r2SCAN+U run on Sr₃CaMnTi₃O₁₂ (space group Pma2) finished: atomic volume = 11.5 Å3/atom
r2SCAN+rVV10 run on Cs₂NaNbI₆ (space group Fm3̄m) finished: atomic volume = 41.4 Å3/atom
r2SCAN+rVV10 run on K₂DyTmTe₄ (space group P2/m) finished: atomic volume = 34.4 Å3/atom
r2SCAN meta-GGA run on Mg₄PtAu₂ (space group R3̄m) finished: atomic volume = 18.5 Å3/atom
r2SCAN+rVV10 run on Rb₃NpSn₂Te₆ (space group C2/m) finished: atomic volume = 37.6 Å3/atom
r2SCAN meta-GGA run on AuVS2 (space group P63/mmc) finished: atomic volume = 17.2 Å3/atom [measured: volume 16.49 Å³/atom (diffraction)]
r2SCAN meta-GGA run on Ba₂PdPt₃As₄ (space group P4̄m2) finished: atomic volume = 21.1 Å3/atom
r2SCAN meta-GGA run on CoIr5 (space group C2/m) finished: atomic volume = 13.8 Å3/atom
r2SCAN meta-GGA run on VFe₁₁Si₄ (space group R3̄m) finished: atomic volume = 11.1 Å3/atom
r2SCAN meta-GGA run on Ta₄InGeC₂ (space group P6̄m2) finished: atomic volume = 14.8 Å3/atom
r2SCAN meta-GGA run on AgZn₈ (space group C2/m) finished: atomic volume = 14.4 Å3/atom
r2SCAN+U run on NaFeO2 (space group Pna21) finished: atomic volume = 13.6 Å3/atom [measured: volume 13.60 Å³/atom (diffraction)]
r2SCAN+U run on CsPu2F7 (space group Cmmm) finished: atomic volume = 20.5 Å3/atom
r2SCAN+rVV10 run on Bi3Te (space group Pmmn) finished: atomic volume = 33.5 Å3/atom
r2SCAN+rVV10 run on KTl₂ReCl₈ (space group P2/m) finished: atomic volume = 28.7 Å3/atom
r2SCAN+U run on Li₂Mn(AsO₄)(CO₃) (space group P2₁/m) finished: atomic volume = 11.7 Å3/atom